Compound; Space group; Case; measured; Theory; Remark; Result
NiSb2Te5; No. 148; -; -; r2SCAN+rVV10; -; "density 6.39 g/cm³; energy above competing phases 40 meV/atom; cohesive energy 3.01 eV/atom; states at Fermi level 0.33 per eV per atom"
Bi2FeTe5; P-1; -; -; r2SCAN+rVV10; -; formation energy -0.15 eV per atom
CuMgAuO2; No. 14; -; -; r2SCAN meta-GGA; -; formation energy -1.43 eV per atom
GaTi3N4; No. 156; spin-restricted; -; r2SCAN meta-GGA; -; formation energy -1.47 eV per atom
K3CaY3Te7; P3m1; -; -; r2SCAN meta-GGA; -; bulk modulus 30 GPa
Y2Ni2O5; No. 33; -; -; r2SCAN+U; -; "largest atomic moment 1.65 μB; magnetisation 0.00 T; lead of parallel spins over the best other order -23 meV per magnetic atom"
W2Mo2Mn; No. 129; -; -; r2SCAN meta-GGA; -; "density 13.40 g/cm³; energy above competing phases 114 meV/atom; cohesive energy 5.98 eV/atom; states at Fermi level 0.65 per eV per atom"
NaMgAlIrO6; No. 5; -; -; r2SCAN+rVV10; -; shear modulus 41 GPa
GeRu2O6; No. 113; -; -; r2SCAN meta-GGA; -; "density 6.74 g/cm³; energy above competing phases 8 meV/atom; cohesive energy 5.12 eV/atom"
beta-AgVO3; Cm; no spin; AgVO3 (C2/c): volume 14.08 Å³/atom (diffraction); r2SCAN+U+rVV10; -; volume 12.2 Å³ per atom
tetragonal CsN3; -; (112) surface plane; -; r2SCAN meta-GGA; -; ionization energy 4.63 eV
NH4Cu2F5·NH3; No. 9; (001) surface plane; -; r2SCAN+rVV10; perhaps lowered by a distortion; surface energy 0.42 J/m²
CaCu2MnTc4O12; Immm; -; -; r2SCAN+U+rVV10, by a search for non-collinear orders; -; net moment with spins free to turn 2.48 μB per formula unit
NdFeO3; No. 167; (10-10) surface plane; -; r2SCAN+U; -; surface energy 1.39 J/m²
LuPd2; No. 176; -; -; the learned potential PET-MAD, at its own relaxed structure and not DFT's; -; "volume in a learned potential, at its own relaxed structure 18.22 Å³ per atom; formation energy in a learned potential, at its own relaxed structures -0.800 eV per atom; energy above rivals in a learned potential, at its own relaxed structures 173 meV per atom"
Cs35Au36; Pmm2; -; -; r2SCAN meta-GGA; -; formation energy -0.36 eV per atom
AgCu3S8; No. 148; -; -; the RPA on formation and cohesion (on r2SCAN's orbitals); -; "formation energy by the RPA -0.11 eV per atom; cohesive energy by the RPA 2.98 eV per atom"
Zr3O; P63/mcm; (21-31) surface; -; r2SCAN meta-GGA; -; surface energy 1.90 J/m²
NaGeRuO5; No. 15; (100) surface plane; -; r2SCAN meta-GGA; -; surface energy 0.90 J/m²
Zn2TiTe4; No. 6; -; -; r2SCAN+rVV10; -; theoretical band gap 0.00 eV
AuGaHfO3; P21/c; -; -; r2SCAN+rVV10; -; volume 12.5 Å³ per atom
VS; No. 194; -; -; r2SCAN meta-GGA; -; "largest atomic moment 2.22 μB; magnetisation 0.00 T; lead of parallel spins over the best other order -352 meV per magnetic atom"
LaTiAs2; P21/m; -; -; r2SCAN+rVV10; -; formation energy -1.18 eV per atom
PtMoO5; P21/c; -; -; r2SCAN+rVV10; -; formation energy -1.43 eV per atom